{"compound": "Li2TeO3 (lithium tellurite)", "space_group": "C2/c", "system": "-3.6% biaxial strain in the (001) plane", "method": "LDA", "mean electron mass [m_e]": 1.44}
{"compound": "In3AsSb2", "space_group": "Imm2", "system": "-0.75% uniaxial strain along [100]", "method": "MACE-MPA-0 (machine-learned potential)", "energy relative to the unstrained cell [meV/atom]": 0.303, "uniaxial stress, positive in tension [GPa]": -0.386}
{"compound": "PdCoOS", "space_group": "R3m", "system": "-2.4% uniaxial strain along [0001]", "method": "AM05", "volume [Å³/atom]": 13}
{"compound": "NiAs-type PtSn", "method": "r2SCAN", "lattice constant a [Å]": 4.141, "lattice constant c [Å]": 5.481, "density [g/cm³]": 12.80, "mean distance to the nearest neighbour [Å]": 2.748, "lab value": "a = 4.108, c = 5.45 Å (diffraction), density = 13.18 g/cm³ (niggliite, nickeline group)"}
{"compound": "MgZnO2", "space_group": "P-4m2", "system": "+3.6% shear strain between [110] and [001]", "method": "PBEsol", "remark": "without LO-TO splitting", "top optical phonon [cm-1]": 603}
{"compound": "Ba3ZrTi2O9", "space_group": "Amm2", "system": "+2% biaxial strain in the (001) plane, other dimensions held", "method": "r2SCAN+D3(BJ)-ATM", "energy relative to the unstrained cell [meV/atom]": 12.36, "mean in-plane stress, positive in tension [GPa]": 6.976}
{"compound": "PdWTe4", "space_group": "P-3m1", "method": "rev-vdW-DF2", "volume [Å³/atom]": 26}
{"compound": "LaHo3N4", "space_group": "Pm-3m", "method": "SevenNet-l3i5 (machine-learned potential)", "lowest optical phonon at the zone centre (negative if imaginary) [cm⁻¹]": 78.03}
{"compound": "Pb2ZrTiO6 (PZT 50/50)", "space_group": "Pmm2", "system": "-2.4% biaxial strain in the (010) plane", "method": "HSE06", "calculated band gap [eV]": 3.6}
{"compound": "Bi3AlO6", "space_group": "R3", "method": "PBE", "lowest optical phonon at the zone centre (negative if imaginary) [cm⁻¹]": 70.78}
{"compound": "rock-salt magnesium telluride", "method": "PBE", "bulk modulus [GPa]": 46}
{"compound": "WMo3S8", "space_group": "Imm2", "system": "+1.6% biaxial strain in the (010) plane, other dimensions held", "method": "PBE+D3(BJ)", "mean distance to the nearest neighbour [Å]": 2.411, "shortest distance from S to its first shell of neighbours [Å]": 2.409, "longest distance from S to its first shell of neighbours [Å]": 2.419}
{"compound": "1T-platinum diselenide", "space_group": "P-3m1", "system": "+2% biaxial strain in the (0001) plane, other dimensions held", "method": "PBE+D3(BJ)", "mean distance to the nearest neighbour [Å]": 2.548, "shortest distance from Pt to its first shell of neighbours [Å]": 2.548, "longest distance from Pt to its first shell of neighbours [Å]": 2.548}
{"compound": "WNbO4", "space_group": "Cmmm", "method": "PBEsol", "density of states within about 0.2 eV of the Fermi level [states/eV per atom]": 0.472}
{"compound": "Li2AuTl", "space_group": "F-43m", "method": "WC", "density of states within about 0.2 eV of the Fermi level [states/eV per atom]": 0.302, "mean Fermi velocity [10⁵ m/s]": 10.38}
{"compound": "vacancy-ordered double perovskite Cs2TeCl6", "space_group": "Fm-3m", "system": "-0.5% uniaxial strain along [110]", "method": "PBEsol", "density [g/cm³]": 3.547, "mean distance to the nearest neighbour [Å]": 2.796, "shortest distance from Cs to its first shell of neighbours [Å]": 3.673, "longest distance from Cs to its first shell of neighbours [Å]": 3.694, "mean transverse strain [%]": 0.124, "lab value": "unstrained Cs2TeCl6 (cubic, Fm-3m): density = 3.51 g/cm³"}
{"compound": "Sc3Ni2GeSi2", "space_group": "Cmcm", "method": "PBE", "energy of formation [eV/atom]": -0.9}
{"compound": "K3NaAu8", "space_group": "P3m1", "method": "PBE", "density of states within about 0.4 eV of the Fermi level [states/eV per atom]": 0.244}
{"compound": "CrFeAs2", "space_group": "P-3m1", "system": "+1.5% biaxial strain in the (0001) plane, other dimensions held", "method": "WC", "net moment [μB/atom]": 0.6}
{"compound": "ScAl5N6", "space_group": "R3", "method": "PBEsol", "volume [Å³/atom]": 11}
{"compound": "HfTiTaN3", "space_group": "P-3m1", "system": "P-3m1 order with 33% unlike pairs", "method": "MACE-MPA-0 (machine-learned potential)", "bulk modulus [GPa]": 279}
{"compound": "Cr2RhP2O10", "space_group": "P21/c", "method": "PBE+U", "volume [Å³/atom]": 12}
{"compound": "MoRu4", "space_group": "P-6m2", "system": "-2% biaxial strain in the (0001) plane", "method": "WC", "density of states within about 0.2 eV of the Fermi level [states/eV per atom]": 0.924}
{"compound": "FePb2TaO6", "space_group": "Fm-3m", "system": "+2% biaxial strain in the (111) plane", "method": "WC", "calculated band gap [eV]": 0.3}
{"compound": "BiSbO4 (bismuth antimonate)", "space_group": "P-4m2", "method": "LDA", "remark": "doubtful", "density of states within about 0.2 eV of the Fermi level [states/eV per atom]": 0.195}
{"compound": "GaAl2PAs2", "space_group": "P3m1", "method": "PBEsol", "static permittivity": 12}
{"compound": "TaWCo6", "space_group": "P-6m2", "system": "-2% uniaxial strain along [0001]", "method": "PBEsol", "remark": "doubtful", "energy relative to the unstrained cell [meV/atom]": 6.890}
{"compound": "GeBiSbSe4", "system": "freestanding sheet, +2.4% biaxial strain in its plane", "method": "LDA", "energy relative to the unstrained cell [meV/atom]": 8.364, "mean in-plane stress, positive in tension [N/m]": 2.804}
{"compound": "MnNi2", "space_group": "P-3m1", "method": "PBE", "bulk modulus [GPa]": 245}
{"compound": "WNb6", "space_group": "Fmmm", "system": "+2.4% uniaxial strain along [100]", "method": "PBEsol", "lattice constant a [Å]": 3.323, "lattice constant b [Å]": 4.482, "lattice constant c [Å]": 32.49, "density [g/cm³]": 10.17, "mean distance to the nearest neighbour [Å]": 2.787, "shortest distance from W to its first shell of neighbours [Å]": 2.784}
{"compound": "SnGe4SeTe4", "space_group": "Cm", "method": "PET-OMAD-S (machine-learned potential)", "remark": "without LO-TO splitting", "top optical phonon [cm-1]": 175}
{"compound": "PbZnSeTe", "space_group": "R3m", "method": "PBE", "energy of formation [eV/atom]": -0.4}